Calculations on ordered W0.8Mo0.2C (P-6m2) with PET-OMat-S (machine-learned potential) yield a lowest Γ-point phonon frequency excluding acoustic modes (imaginary reported as negative) of 89.48 cm^-1.
With HSE06, we obtain for Ga7N2P2As3 (R3m) (-0.75% biaxial strain in the (0001) plane) a theoretical band gap of 0.00 eV.
With HSE06, we obtain for Ti3HfC3N (Amm2) a theoretical band gap of 0.00 eV.
With PET-OMAD-S (machine-learned potential), we obtain for HfNbAs (hafnium niobium arsenide) (P4/nmm) a formation energy from the elements of -0.74 eV per atom.
With r²SCAN, we obtain for intermetallic Nb4CuAl (I422) a lowest Γ-point phonon frequency excluding acoustic modes (imaginary reported as negative) of 98.26 cm^-1.
With r2SCAN+D3(BJ), we obtain for intermetallic Pd7Cd (Fm-3m) (+2.4% uniaxial strain along [110]) a N(E) within ~0.2 eV of E_F of 1.319 states/eV per atom, an E_strain of 3.236 meV atom⁻¹ and a longitudinal stress in uniaxial tension (+) or compression (−) of 2.630 GPa.
Calculations on Hf4Al2CN (P-3m1) with r²SCAN yield a formation energy from the elements of -0.98 eV per atom.
With HSE06, we obtain for LiAgIn2S4 (lithium silver indium sulfide) (I-4) a formation energy from the elements of -0.82 eV per atom.
With HSE06, we obtain for TiHf2NbC4 (titanium hafnium niobium carbide) (Pmm2) (on the lattice of TiTa2NbC4) a N(E) within ~0.2 eV of E_F of 0.160 states/eV per atom.
Calculations on SrCaCdAsSb (Cmc2_1) with PET-OMat-S (machine-learned potential) yield a θ_D from the mean sound velocity of 224.6 K.
Calculations on Li2HgGeS2Se2 (C2) with LDA yield a theoretical minimum vertical band gap of 1.203 eV.
With AM05, we obtain for monoclinic HfO2 (P21/c) (at 2 GPa) a volume of 11.3 Å3/atom. Measurements on HfO2 (P21/c) at ambient pressure find a volume of 11.53 Å³/atom (diffraction).
With r²SCAN, we obtain for MgCd3Se4 (P-43m) a formation energy from the elements of -0.93 eV per atom.
Calculations on BaSrV2O7 (barium strontium vanadium oxide) (C2) with PBEsol (remark: doubtful: the cell and its end members may not have kept one structure) yield a mixing energy relative to Sr2V2O7 and Ba2V2O7 in the C2/m structure of -0.310 meV atom⁻¹.
Calculations on YPb2NbO6 (yttrium lead niobium oxide) (C2/m) with r²SCAN yield a formation energy from the elements of -2.51 eV per atom.
With PBEsol, we obtain for 2H-ScCuO2 (+1% uniaxial strain along [0001]) a lowest Γ-point phonon frequency excluding acoustic modes (imaginary reported as negative) of 55.01 cm^-1, an average high-frequency dielectric constant of 6.108, an isotropically averaged refractive index n(λ → ∞) of 2.471 and a birefringence n_∥ − n_⊥ relative to the optic axis of -0.157.
With MACE-MPA-0+D3(BJ) (machine-learned potential), we obtain for downeyite (SeO2) a lowest Γ-point phonon frequency excluding acoustic modes (imaginary reported as negative) of 33.30 cm^-1.
Calculations on MgZn2As2 (magnesium zinc arsenide) (P-3m1) with SevenNet-l3i5 (machine-learned potential) yield an isotropic shear modulus μ (Hill approximation) of 11.80 GPa, a Hill-averaged Young's modulus of 33.09 GPa, a C11 of 91.41 GPa, a C12 of 50.15 GPa, a C13 of 34.73 GPa and a C33 of 86.49 GPa.
With r²SCAN, we obtain for Mg2SnGeO6 (R3) a lattice parameter a of 5.115 Å, a length of lattice vector c of 13.85 Å, a density of 5.333 g cm⁻³ and an average nearest-neighbor distance of 1.950 Å.
Calculations on B5N3PAs (Imm2) with PET-OMat-S (machine-learned potential) yield a volume of 8.4 Å3/atom.
With HSE06, we obtain for NaBaYWO6 (F-43m) a formation energy from the elements of -2.79 eV per atom.
Calculations on Pd5Al7 (I4mm) with SG4 yield a formation energy from the elements of -0.63 eV per atom.
With r²SCAN, we obtain for In2GaAlN4 (indium gallium aluminum nitride) (P3m1) a lowest Γ-point phonon frequency excluding acoustic modes (imaginary reported as negative) of 67.90 cm^-1.
With LDA, we obtain for Cu2AgAl3O6 (copper silver aluminum oxide) (C2/m) a m_e* of 0.68 mₑ.